Task: estimate the optB88-vdW result for LuCo₃ (R3̄m, No. 166).
Answer: local spin moment on Lu 0.15 μ_B and local spin moment on Co 1.47 μ_B

Task: estimate the vdW-DF3-opt2 result for Lu (P63/mmc).
Answer: local spin moment on Lu 0.00 μ_B

Experiment gives LuFe2 (Fd-3m) an ordered moment of 1.69 μB (polycrystal, for Fe, 4.2 K, 57Fe spin-echo NMR).
Task: estimate the r2SCAN+rVV10 result for cubic Laves phase LuFe₂.
Answer: local spin moment on Lu 0.46 μ_B and local spin moment on Fe 2.48 μ_B